Simulation summary

formula  space group  case  theory  volume [Å³ per atom]  measured
Cr3C  Immm, #71  -  MACE-MPA-0 (machine-learned potential)  10.4  -
LiNa2S3  Cm, #8  -  DFT-r2SCAN  22.1  -
Y2ZrP3  I4/mmm  +1% biaxial strain in the (001) plane  DFT-PBEsol  20.8  -
InRuSc2  P4/mmm, #123  at 1.5 GPa  mBEEF  19.1  InRuSc2 (P4/mmm) at ambient pressure: volume 19.23 Å³/atom (293 K, diffraction)
In5N4Sb  R3m  -  DFT-HSE06  18.5  -
ordered ZnGePSb0.5As0.5  P1, #1  -  PET-OMat-S (machine-learned potential)  23.3  -
Mg3BaSe4  P63/mmc, #194  -  MACE-MPA-0 (machine-learned potential)  24.4  -
Hf5C  R-3m, #166  -  HSE06+D3(BJ)  19.0  -
zinc-blende magnesium selenide  -  -1.5% biaxial strain in the (001) plane  r2SCAN+D3(BJ)  25.6  -
Ga4PN2Sb  Pm  -  r2SCAN+SOC  16.7  -
Sn4Se3Te  R-3m  -  optB88-vdW  30.2  -
RuV5  Cmmm, #65  -1.5% biaxial strain in the (100) plane  HISS+SOC  12.7  -
NiPtGeSi  Pmm2, #25  at 2.5 GPa  DFT-r2SCAN  13.7  -
Zr3Ta3CN2  P3m1, #156  -  BLYP  15.5  -
TlCoCl3 (thallium cobalt trichloride)  P63/mmc, #194  -  DFT-PBEsol  22.6  -
CaThBr6  C2/m  -  r2SCAN+D3(BJ)  35.7  -
NbSi3CGe3  Amm2, #38  -  PET-OMAD-S (machine-learned potential)  15.4  -
MgAg2SiS4  I-42m  -  vdW-DF3-opt1  21.4  -
Al3As2Sb  I-4m2, #119  +0.75% biaxial strain in the (110) plane  DFT-PBEsol  25.0  -
Si6GeSn5  P3m1  -  PET-MAD-S 1.6 (machine-learned potential)  26.3  -
HfOTe  P4/nmm, #129  -  DFT-PBEsol  19.1  -
ordered CaAuP0.5Sb0.5  P3m1, #156  at 4 GPa  MS1  22.0  -
AlZn2CuS4  I-42m, #121  -  DFT-r2SCAN  19.0  -
Cu2YMg2  I4/mmm, #139  -  r2SCAN+rVV10  19.3  -